First-principles data

PtCu3 (Pm-3m)
functional: B3LYP
formation energy: -0.20 eV/atom
measured: formation enthalpy -43.19 kJ/mol (powder, direct synthesis calorimetry)

HgCdSBr (Cmmm)
functional: BEEF-vdW
formation energy: -0.24 eV/atom

NaCl-type ytterbium telluride
functional: LAK
formation energy: -1.62 eV/atom

ZrSiS (P4/nmm)
functional: vdW-DF3-opt2
formation energy: -1.33 eV/atom

cubic rubidium borohydride (F-43m)
functional: HSE06 hybrid DFT
formation energy: -0.42 eV/atom
measured: RbBH4 (Fm-3m): formation enthalpy -246 kJ/mol (298 K)

rock-salt strontium telluride (Fm-3m)
functional: RPBE
formation energy: -1.73 eV/atom

BrCsI2Pb (Pnma)
functional: r2SCAN+D3
formation energy: -1.28 eV/atom

C14 Cr2Ti
functional: AM05
formation energy: -0.09 eV/atom

K2SO4 (potassium sulfate) (Pnma)
functional: PBE+D3
formation energy: -1.97 eV/atom
measured: formation enthalpy -342.66 kcal/mol (II, 298 K)

pyrite-type ruthenium disulfide (Pa-3)
functional: vdW-DF2
formation energy: -0.53 eV/atom
measured: formation enthalpy -47 kcal/mol (298 K)

orthoferrite ytterbium ferrite
functional: HSE06, corrected for spin-orbit coupling
formation energy: -2.60 eV/atom

BaZnF4 (Cmc21)
functional: DFT (PBE)
formation energy: -3.10 eV/atom

C15 Ir2Y, at the r2SCAN geometry
functional: RPA
formation energy: -0.80 eV/atom
measured: formation enthalpy -178 kJ/mol (give or take 0.029, by direct-synthesis calorimetry)

γ′-Ni3Al (Pm-3m)
functional: LAK
formation energy: -0.35 eV/atom
measured: formation enthalpy -153.1 kJ/mol, or -0.3967 eV/atom

FeOCl (iron oxychloride) (Pmmn)
functional: r2SCAN+rVV10
formation energy: -1.47 eV/atom
measured: formation enthalpy -408.4 kJ/mol, or -1.411 eV/atom (rhombic, 298 K)

A15 SnV3
functional: HSE06 hybrid DFT
formation energy: -0.44 eV/atom
measured: formation enthalpy -66.9 kJ/mol, or -0.173 eV/atom (cubic, 298 K)